Computed values

| Formula | Symmetry | System | Theory | Remark | Result | experiment |
|---|---|---|---|---|---|---|
| MoCo₃GeSi₃ | R3 | at 2 GPa | DFT-PBE | - | density of states within about 0.2 eV of the Fermi level 0.765 states/eV per atom | - |
| Ga3B3N5P | P-6m2 | - | rev-vdW-DF2 | - | formation energy 0.09 eV/atom | - |
| Tl₂ClI | R-3m | - | DFT-PBEsol | - | lowest optical phonon at the zone centre (negative if imaginary) 36.09 cm⁻¹ | - |
| TaSbV2O10 | Pm | - | DFT (LDA) | - | hole mass (harmonic mean over directions) 2.027 m_e | - |
| zinc-blende hafnium carbide | - | - | SCAN | - | volume 15.7 Å³/atom | - |
| Al₃InN₄ | Cm | +0.75% uniaxial strain along [010] | DFT-r2SCAN | - | lattice constant a 11.75 Å; lattice constant b 3.226 Å; lattice constant c 5.561 Å; density 4.484 g/cm³; mean distance to the nearest neighbour 1.919 Å; shortest distance from In to its first shell of neighbours 2.082 Å | - |
| ZrSi₂O₆ | C222 | +3.6% biaxial strain in the (001) plane, other dimensions held | DFT-PBE | doubtful | hole mass (harmonic mean over directions) 2.726 m_e | - |
| YZnIn | Imma | -3% uniaxial strain along [010] | revPBE | - | density of states within about 0.2 eV of the Fermi level 0.855 states/eV per atom; energy relative to the unstrained cell 6.128 meV/atom; uniaxial stress, positive in tension -2.991 GPa | - |
| ScGaN₂ | R-3m | +0.5% biaxial strain in the (0001) plane | DFT-PBE | - | lowest optical phonon at the zone centre (negative if imaginary) 123.0 cm⁻¹; mean electronic relative permittivity 9.134 | - |
| nickel oxide | - | freestanding sheet, -1.5% biaxial strain in its plane | DFT-PBEsol | - | magnetic moment 0.50 μB/atom | - |
| wurtzite boron phosphide | P6₃mc | - | WC | - | calculated smallest direct gap 2.719 eV | BP (F-43m): smallest direct gap = 4.25 eV (film, photo- and electroreflectance) |
| ScPb₂NbO₆ | P4/mmm | - | DFT-HSE06 | - | calculated band gap 2.36 eV | ScPb2NbO6 (alloy, Pm-3m): band gap = 3.2 eV (optical absorption edge) |
| NbNi12In3 | P4/mmm | - | DFT-PBE | - | largest spin moment on one atom 0.260 μB | - |
| HfRh3 | Pm-3m | - | DFT-r2SCAN | - | volume 15.0 Å³/atom | volume = 14.96 Å³/atom (diffraction) |
| Ge₅Si₇ | Cm | - | PET-OMat-S (machine-learned potential) | without LO-TO splitting | highest zone-center phonon 473 cm-1 | - |
| ZrTiS₄ | P-4m2 | - | DFT-PBEsol | - | volume 18.8 Å³/atom | - |